{"compound": "Y3CuSnS7", "space_group": "P63", "system": "Se substituting for S (site 1 of 3), 1 in 14", "method": "r2SCAN", "a-axis length [Å]": 9.786, "unit cell dimension c [Å]": 6.293, "⟨d_NN⟩ at the dopant site [Å]": 2.477, "change in cell volume per atom [%]": 1.565}
{"compound": "CrB-type MnB", "system": "scandium on the manganese site, 1 in every 12 substituted", "method": "r2SCAN", "a-axis length [Å]": 3.015, "lattice constant b [Å]": 7.770, "unit cell dimension c [Å]": 2.957, "mean distance between the dopant and its 7 nearest neighbours [Å]": 2.327, "change in cell volume per atom [%]": 3.813}
{"compound": "Ca2Rh2Sb", "space_group": "#15", "method": "PBEsol", "a-axis length [Å]": 9.859, "lattice constant b [Å]": 5.651, "unit cell dimension c [Å]": 7.885, "density [g/cm^3]": 6.327, "average nearest-neighbour interatomic distance [Å]": 2.773, "lattice angle β of the conventional cell [°]": 103.0}
{"compound": "Ge5SSe3Te", "space_group": "#160", "method": "HSE06", "a-axis length [Å]": 3.949, "unit cell dimension c [Å]": 52.49, "density [g/cm^3]": 5.339, "average nearest-neighbour interatomic distance [Å]": 2.650, "shortest nearest-neighbor distance [Å]": 2.564}
{"compound": "Mn2CoAl", "space_group": "#216", "method": "r2SCAN", "remark": "doubtful: the run may have ended in a false, metastable or unconverged electronic or spin state", "a-axis length [Å]": 5.908, "experiment": "a = 5.798 Å (polycrystal, powder X-ray diffraction)"}
{"compound": "Sr2CaPbSe4", "space_group": "#10", "system": "aluminum on the lead site, 1 in every 4 substituted", "method": "r2SCAN", "a-axis length [Å]": 7.503, "lattice constant b [Å]": 4.335, "unit cell dimension c [Å]": 7.534, "mean distance between the dopant and its 6 nearest neighbours [Å]": 2.908, "change in cell volume per atom [%]": -1.951}
{"compound": "Ta2NbMoCo12", "space_group": "C2", "method": "PBEsol", "a-axis length [Å]": 9.615, "lattice constant b [Å]": 8.808, "unit cell dimension c [Å]": 5.085}
{"compound": "CaInAs", "space_group": "#129", "method": "r2SCAN", "a-axis length [Å]": 4.202, "unit cell dimension c [Å]": 9.275, "density [g/cm^3]": 4.659, "average nearest-neighbour interatomic distance [Å]": 2.693, "shortest nearest-neighbor distance [Å]": 2.553}
{"compound": "D022 TaAl3", "system": "bismuth on the aluminum site (site 1 of 2), 1 in every 27 substituted", "method": "r2SCAN", "a-axis length [Å]": 3.868, "unit cell dimension c [Å]": 8.553, "mean distance between the dopant and its 12 nearest neighbours [Å]": 2.908, "change in cell volume per atom [%]": 2.286}
{"compound": "TlSbP2S6", "space_group": "#4", "method": "r2SCAN", "a-axis length [Å]": 6.667, "lattice constant b [Å]": 7.896, "unit cell dimension c [Å]": 9.697, "experiment": "a = 6.596, b = 7.588, c = 9.669 Å (293 K, powder X-ray diffraction, on the paper's own axes)"}
{"compound": "TaNbC2", "space_group": "#141", "method": "r2SCAN", "a-axis length [Å]": 4.473, "unit cell dimension c [Å]": 8.944, "density [g/cm^3]": 11.06, "average nearest-neighbour interatomic distance [Å]": 2.222, "shortest nearest-neighbor distance [Å]": 2.217}
{"compound": "Nb3Cu", "space_group": "#129", "method": "r2SCAN", "a-axis length [Å]": 3.282, "unit cell dimension c [Å]": 12.29}
{"compound": "defect chalcopyrite ZnAl2Te4", "method": "r2SCAN", "a-axis length [Å]": 6.042, "unit cell dimension c [Å]": 11.90, "experiment": "a = 5.904, c = 12.05 Å (defect chalcopyrite, 298 K, structure uncertain)"}
{"compound": "Cd5HgS3Se3", "space_group": "#156", "system": "lithium on the mercury site, 1 in every 4 substituted", "method": "r2SCAN", "a-axis length [Å]": 4.229, "unit cell dimension c [Å]": 20.83, "mean distance between the dopant and its 4 nearest neighbours [Å]": 2.519, "change in cell volume per atom [%]": -1.165}
{"compound": "delafossite YCuO2", "space_group": "#166", "system": "sulfur on the oxygen site, 1 in every 26 substituted", "method": "r2SCAN", "a-axis length [Å]": 3.546, "unit cell dimension c [Å]": 17.14, "⟨d_NN⟩ at the dopant site [Å]": 2.012, "change in cell volume per atom [%]": 1.625}
{"compound": "SnGe6", "space_group": "#44", "system": "arsenic on the germanium site (site 2 of 7), 1 in every 24 substituted", "method": "r2SCAN", "a-axis length [Å]": 4.133, "lattice constant b [Å]": 28.88, "unit cell dimension c [Å]": 5.805, "mean distance between the dopant and its 4 nearest neighbours [Å]": 2.519, "change in cell volume per atom [%]": 1.107}
{"compound": "Ru", "method": "r2SCAN", "a-axis length [Å]": 2.705, "unit cell dimension c [Å]": 4.257, "experiment": "a = 2.704, c = 4.282 Å (hcp, 298 K)"}
{"compound": "CoNi2AuN", "space_group": "P2/m", "system": "O substituting for N, 1 in 6", "method": "PBEsol", "a-axis length [Å]": 3.729, "lattice constant b [Å]": 3.817, "unit cell dimension c [Å]": 3.818, "mean distance between the dopant and its 6 nearest neighbours [Å]": 1.951, "change in cell volume per atom [%]": 0.548}
{"compound": "Rh2O3(II)-type Ga2O3", "method": "HSE06", "a-axis length [Å]": 7.349, "lattice constant b [Å]": 4.991, "unit cell dimension c [Å]": 5.105, "density [g/cm^3]": 6.649, "average nearest-neighbour interatomic distance [Å]": 1.934, "shortest nearest-neighbor distance [Å]": 1.929, "experiment": "Ga2O3 (corundum, R-3c): density 6.44 g/cm³ (calculated from unit cell)"}
{"compound": "MnHfF6", "space_group": "Fm-3m", "method": "r2SCAN", "a-axis length [Å]": 8.209}
{"compound": "Zn4S3Se", "space_group": "#8", "method": "HSE06", "a-axis length [Å]": 26.28, "lattice constant b [Å]": 3.883, "unit cell dimension c [Å]": 6.726}
{"compound": "pyrite-type GeN2", "method": "r2SCAN", "a-axis length [Å]": 4.683, "density [g/cm^3]": 6.509, "average nearest-neighbour interatomic distance [Å]": 1.641, "mean N NN distance [Å]": 1.456, "experiment": "a = 4.67 Å"}
{"compound": "Si2SSe3", "space_group": "#8", "method": "HSE06+D3", "a-axis length [Å]": 11.87, "lattice constant b [Å]": 5.769, "unit cell dimension c [Å]": 5.811}
{"compound": "ThCo9Si2", "space_group": "#141", "system": "aluminum on the cobalt site (10-fold site), 1 in every 18 substituted", "method": "PBEsol", "a-axis length [Å]": 9.629, "unit cell dimension c [Å]": 6.214, "mean distance between the dopant and its 10 nearest neighbours [Å]": 2.489, "change in cell volume per atom [%]": 1.019}
{"compound": "Sc10In3Sb3", "space_group": "#189", "system": "titanium on the scandium site (next to 3 In, 3 Sb and 2 Sc), 1 in every 20 substituted", "method": "PBEsol", "a-axis length [Å]": 8.330, "unit cell dimension c [Å]": 5.943, "mean distance between the dopant and its 8 nearest neighbours [Å]": 2.915, "change in cell volume per atom [%]": -1.096}
{"compound": "SrAl", "space_group": "#63", "system": "cadmium on the aluminum site (4-fold site), 1 in every 16 substituted", "method": "r2SCAN", "a-axis length [Å]": 10.03, "lattice constant b [Å]": 8.140, "unit cell dimension c [Å]": 5.899, "mean distance between the dopant and its 4 nearest neighbours [Å]": 2.920, "change in cell volume per atom [%]": 0.848}
{"compound": "CaIn2Ir4Sn4", "space_group": "#121", "method": "r2SCAN", "a-axis length [Å]": 6.998, "unit cell dimension c [Å]": 9.658, "density [g/cm^3]": 10.63, "average nearest-neighbour interatomic distance [Å]": 2.665, "shortest nearest-neighbor distance [Å]": 2.565}
{"compound": "NiCuS4", "system": "chlorine on the sulfur site (site 2 of 2) in a sheet, 1 in every 24 substituted", "method": "r2SCAN", "a-axis length [Å]": 5.268, "lattice constant b [Å]": 10.48, "thickness between the outermost atoms [Å]": 2.522, "mean distance between the dopant and its 3 nearest neighbours [Å]": 2.517, "areal strain based on area per atom [%]": -0.327}
{"compound": "Ge7Si5", "space_group": "Pm", "method": "HSE06", "a-axis length [Å]": 6.821, "lattice constant b [Å]": 3.944, "unit cell dimension c [Å]": 9.652}
{"compound": "Sr2SnO4", "space_group": "#64", "system": "vanadium on the tin site, 1 in every 4 substituted", "method": "HSE06", "a-axis length [Å]": 5.675, "lattice constant b [Å]": 12.42, "unit cell dimension c [Å]": 5.735, "mean distance between the dopant and its 6 nearest neighbours [Å]": 1.944, "change in cell volume per atom [%]": -2.549}
{"compound": "W2IrPt", "space_group": "P4/mmm", "method": "r2SCAN", "a-axis length [Å]": 2.736, "unit cell dimension c [Å]": 8.055}
{"compound": "Sc5Sb4Bi", "space_group": "Immm", "method": "r2SCAN", "a-axis length [Å]": 4.176, "lattice constant b [Å]": 5.908, "unit cell dimension c [Å]": 20.90}